Computed values

Experimentally, Sn3Ce (Pm-3m) has a volume of 26.14 Å³/atom (diffraction). We ran revPBE on Sn3Ce [Pm-3m, #221] and found that its mean atomic volume is 26.9 Å³/atom.
When YB6 (Pm-3m) is measured, a = 4.101 Å (CaB6 type). We ran vdW-DF-cx on YB6 (yttrium hexaboride) [Pm-3m, #221] and found that its cell length a is 4.092 Å.
We ran BEEF-vdW on YNi2B2C (yttrium nickel borocarbide) [I4/mmm, #139] and found that its net spin moment is 0.00 μB/atom.
Experimentally, NiSO4 (Cmcm) has a volume of 10.68 Å³/atom (diffraction). We ran HSEsol on NiSO4 (nickel sulfate) [Cmcm, #63] and found that its mean atomic volume is 10.4 Å³/atom.
As measured, Al2Mn3Si3O12 (Ia-3d) has a shear modulus of 93.35 GPa (garnet, single crystal, 298 K, Hill average of single-crystal constants, resonance), a Poisson's ratio of 0.274 (garnet, single crystal, 298 K, Hill average of single-crystal constants, resonance), a C11 of 310 GPa (295 K, Brillouin scattering) and a C12 of 113.5 GPa (spessartite, garnet, single crystal, 298 K, 95 mol% spessartite). We ran optB86b-vdW on Al2Mn3Si3O12 [Ia-3d, #230] and found that its orientation-averaged shear modulus G is 84.6 GPa, its tensile modulus (isotropic) is 217 GPa, its isotropic Poisson's ratio is 0.284, its c11 is 286 GPa, its c12 is 108 GPa and its c13 is 108 GPa.
We ran r²SCANh on Tl2SeO4 [Pnma] and found that its c33 is 27.7 GPa, its c44 is 5.4 GPa and its c66 is 8.7 GPa.
Measurements on NbO2 (I41/a) find a = 13.7, c = 5.987 Å (low-temperature tetragonal, 298 K). When alpha-niobium dioxide [I4_1/a, #88] is calculated with HSEsol, the cell length a is 13.620 Å and the unit cell dimension c is 5.905 Å.
We ran HSE06+D3 on SnTl2S3 [C2/m, #12] and found that its ΔHf is -0.46 eV atom⁻¹.
In the lab, PtSb2 (Pa-3) shows a C11 of 260 GPa (pyrite, single crystal, 298 K, ultrasonic pulse-echo) and a C12 of 68 GPa (pyrite, single crystal, 298 K, ultrasonic pulse-echo). When geversite (platinum diantimonide) is calculated with PBEsol, the orientation-averaged shear modulus G is 63.1 GPa, the tensile modulus (isotropic) is 161 GPa, the isotropic Poisson's ratio is 0.278, the c11 is 238 GPa, the c12 is 62.0 GPa and the c13 is 62.0 GPa.
Experiment gives Fe2BaSe3 (Pnma) a Debye temperature of 205 K (orthorhombic, double chains of edge-sharing FeSe4 tetrahedra, single crystal, calorimetric, heat capacity). When Fe2BaSe3 [Pnma, #62] is calculated with revPBE+D3, the sound velocity, longitudinal is 3.42 km/s, the transverse sound velocity is 1.90 km/s and the Debye temperature (ΘD) is 218 K.
When MgZn2-type Ru2Gd is calculated with BEEF-vdW, the mean atomic volume is 18.4 Å³/atom.
We ran RPBE on VNaSi2O6 [C2/c, #15] and found that its calculated energy band gap is 0.32 eV.
We ran BEEF-vdW on EuK2GeSe5 [P2_1/c, #14] and found that its cell length a is 12.052 Å, its lattice constant b is 10.216 Å, its unit cell dimension c is 9.061 Å and its interaxial angle β is 90.52 °.
Experiment gives SnPd3 (Pm-3m) a = 3.978 Å (ordered Cu3Au type). When Cu3Au-type SnPd3 is calculated with vdW-DF-cx, the cell length a is 3.982 Å.
Experimentally, CuFeSe2 (P-42c) has a volume of 21.12 Å³/atom (diffraction). When CuFeSe2 (copper iron selenide) [P-42m, #111] is calculated with r²SCAN+D4, the mean atomic volume is 20.9 Å³/atom.
When CaAlSiN3 (CASN) [Cc, #9] is calculated with AM05, the ΔHf is -1.32 eV atom⁻¹.
Experimentally, Fe3O4 (Fd-3m) has a bulk modulus of 185.7 GPa (magnetite, 298 K). When magnetite (Fe3O4) [Fd-3m] is calculated with LDA, the bulk modulus is 159 GPa.
Measurements on Na2SO4 (Fddd) find a = 5.868, b = 9.829, c = 12.302 Å (diffraction, on the paper's own axes). When sodium sulfate-V is calculated with PBEsol, the cell length a is 5.879 Å, the lattice constant b is 9.804 Å and the unit cell dimension c is 12.322 Å.
When InNd4SbS9 [P4_32_12, #96] is calculated with RPBE, the ΔHf is -1.46 eV atom⁻¹.
Experiment gives Cs2Cd3Te4 (Ibam) a volume of 37.08 Å³/atom (diffraction). We ran r²SCANh on Cs2Cd3Te4 [Ibam] and found that its mean atomic volume is 39.4 Å³/atom.
Experimentally, Cr2Ti (P63/mmc) has a volume of 14.05 Å³/atom (diffraction). When C14 Cr2Ti [P6_3/mmc, #194] is calculated with BLYP, the mean atomic volume is 13.8 Å³/atom.
When Ca2CuO3 [Immm] is calculated with HSE06, the ΔHf is -2.23 eV atom⁻¹.
In the lab, CsTa3O12Se2 (P-3m1) shows a volume of 15.47 Å³/atom (293 K, diffraction). When CsTa3O12Se2 [P-3m1, #164] is calculated with r²SCAN, the mean atomic volume is 15.8 Å³/atom.
We ran PBE+D3 on Mn2Al3Si3O11(OH)3 [P21/m] (remark: D3 may have made this false) and found that its spin moment at the Mn site is 4.15 Bohr magnetons.
As measured, UO2 (Fm-3m) has a band gap of 2.0 eV (fluorite). We ran B3LYP on fluorite uranium dioxide and found that its calculated energy band gap is 2.65 eV.
In the lab, NdVO4 (I41/amd) shows a = 7.31, c = 6.42 Å (ZrSiO4 type). We ran vdW-DF-cx on tetragonal neodymium vanadate and found that its cell length a is 7.347 Å and its unit cell dimension c is 6.416 Å.
We ran AM05 on spinel zinc chromite and found that its calculated direct gap Eg^dir is 1.41 eV.
When tetragonal AuCsCl3 perovskite [I4/mmm, #139] is calculated with HSE06+D3, the calculated direct gap Eg^dir is 1.43 eV.
As measured, TiBr2 (P-3m1) has a formation enthalpy of -402 kJ/mol (298.15 K). When TiBr2 [P-3m1] is calculated with MS2, the ΔHf is -1.31 eV atom⁻¹.
In the lab, Y3Ga5O12 (Ia-3d) shows a bulk modulus of 175 GPa (garnet, single crystal, from measured elastic constants, Brillouin scattering). We ran r²SCAN, Reuss's bound at 300 K on yttrium gallium garnet (Y3Ga5O12) and found that its bulk modulus is 168 GPa.
In experiments on Ru2CeSi2 (I4/mmm), the C33 is 121.5 GPa (tetragonal ThCr2Si2-type, 300 K, elastic constants reported in earlier work). We ran rev-vdW-DF2 on Ru2CeSi2 [I4/mmm, #139] and found that its c33 is 229 GPa, its c44 is 73.0 GPa and its c66 is 116 GPa.
Experimentally, CrH (P63/mmc) has a formation enthalpy of -6 kJ/mol (298 to 423 K). When hexagonal chromium monohydride is calculated with rev-vdW-DF2, the ΔHf is -0.01 eV atom⁻¹.